Simulation summary

## cadmium indate in P4̄2m
B3LYP results
remark: without LO-TO splitting
highest zone-center phonon frequency: 607 cm-1

## GaAl₂N₃ in P3m1, +1% isotropic strain within the (0001) plane
HSE06 results
calculated smallest direct gap: 4.257 eV
measured: GaAl2N3 (alloy, P63mc): band gap = 4.87 eV (film, optical transmittance and reflectance)

## Cu2HgSnTe3Se in Cm
PBEsol results
formation energy: -0.1 eV/atom

## Sr₃Co₂O₆ in I4/mmm
r2SCAN+rVV10 results
density of states within about 0.4 eV of the Fermi level: 0.513 states/eV per atom
spin polarisation near the Fermi level: -69.95 %
largest spin moment on one atom: 2.450 μB

## GaAl₂P₂As in I4̄m2, +1.5% isotropic strain within the (001) plane
mBEEF results
volume: 21 Å³/atom

## Ba₂Ag in I4/mcm
r²SCAN results
density: 4.826 g/cm³
mean distance to the nearest neighbour: 3.561 Å
lattice constant a: 8.204 Å
lattice constant c: 7.822 Å
mean distance from the Ba site to its 4 nearest neighbours: 3.561 Å

## magnesium metasilicate ilmenite, -1.5% [11̄00] uniaxial strain
rigid-ion Morse (force field) results
energy relative to the unstrained cell: 1.465 meV/atom
uniaxial stress, positive in tension: -3.563 GPa

## PtPd in P6̄m2
PBEsol results
resistivity times mean free path, ρλ (in the basal plane): 3.933 10⁻¹⁶ Ω m²
resistivity times mean free path, ρλ (along c): 8.375 10⁻¹⁶ Ω m²
energy relative to the CuPt type structure: 52.07 meV/atom

## Co2FePd5 in I4/mmm
SevenNet-0 (machine-learned potential) results
volume: 14 Å³/atom

## Al₂Ga₃P₄Sb in R3m
r²SCAN results
lowest optical phonon at the zone centre (negative if imaginary): 47.78 cm⁻¹

## Cs2Sn2O3 in R-3m
r²SCAN results
remark: doubtful
mean electronic relative permittivity: 4.388
long-wavelength refractive index (mean over directions): 2.095

## CrB-type scandium monosilicide
HSEsol results
remark: without LO-TO splitting
highest zone-center phonon frequency: 411 cm-1

## fluorite-type AuIn₂, +0.75% [110] uniaxial strain
SOGGA11 results
remark: without LO-TO splitting
highest zone-center phonon frequency: 124 cm-1

## BaPtSi₃ in I4mm
PBEsol results
formation energy: -0.7 eV/atom

## Ti3TaIn2 in P4/mmm, at 10 GPa
PBEsol results
density of states within about 0.2 eV of the Fermi level: 0.656 states/eV per atom

## Al₃PSb₂ in I4̄m2, +0.5% isotropic strain within the (110) plane
PBEsol results
energy relative to the unstrained cell: 0.349 meV/atom
mean in-plane stress, positive in tension: 0.452 GPa

## MgCdHg₃S₅ in R3m
HSE06 results
lattice constant a: 4.153 Å
lattice constant c: 50.61 Å
density: 5.924 g/cm³
mean distance to the nearest neighbour: 2.526 Å

## Sr₃STe₂ in P3̄m1
PET-OMAD-S (machine-learned potential) results
bulk modulus: 39 GPa

## antiperovskite Mg₃NSb, at 4 GPa
PBEsol0 results
calculated band gap: 2.2 eV
measured: Mg3NSb (Pm-3m): smallest direct gap = 1.3 eV (film, 295 K, optical absorption onset)

## dolomite (CaMgC₂O₆)
PET-OMat-S (machine-learned potential) results
volume: 11 Å³/atom
measured: volume = 10.69 Å³/atom (diffraction)

## GeSi2 in I41/amd, at 1 GPa
LDA results
volume: 20 Å³/atom

## NaSnP in P6₃mc
r2SCAN+D3(BJ) results
formation energy: -0.4 eV/atom

## Li₂CdZnSb₂ in R3m
rVV10 results
volume: 24 Å³/atom

## hafnium oxide in Pca2₁
PBEsol0 results
calculated band gap: 6.8 eV
measured: HfO2 (phase not stated): band gap = 5.65 eV (indirect)

## Pb₄MgS₅ in R3̄m
PET-MAD-S 1.6 (machine-learned potential) results
elastic constant C44: 41.19 GPa
Poisson's ratio (Hill average): 0.300
longitudinal speed of sound in a polycrystal: 3.764 km/s
transverse speed of sound in a polycrystal: 2.010 km/s
elastic Debye temperature: 229.0 K

## CsRb₂TlCl₄ in I4/mmm
PBEsol results
volume: 36 Å³/atom

## YZnSi in I4₁md
r²SCAN results
calculated band gap: 0.0 eV

## Fr₂MoOI₅ in I4mm, -1.5% [110] uniaxial strain
PBEsol+U results
remark: not the ground state
calculated band gap: 1.6 eV

## MgBeZn₂S₄ in P3m1
HSE06 results
volume: 19 Å³/atom

## Pt₂InGa in P4/mmm
r²SCAN results
lowest optical phonon at the zone centre (negative if imaginary): 37.67 cm⁻¹

## Si3H12GaN in R3m
HSE06+D3 results
remark: doubtful: two programs disagree under rVV10
lowest optical phonon at the zone centre (negative if imaginary): -127.8 cm⁻¹

## ZrTa₂Rh₉ in P3̄m1, +2% [112̄0] uniaxial strain
LDA results
density of states within about 0.4 eV of the Fermi level: 0.728 states/eV per atom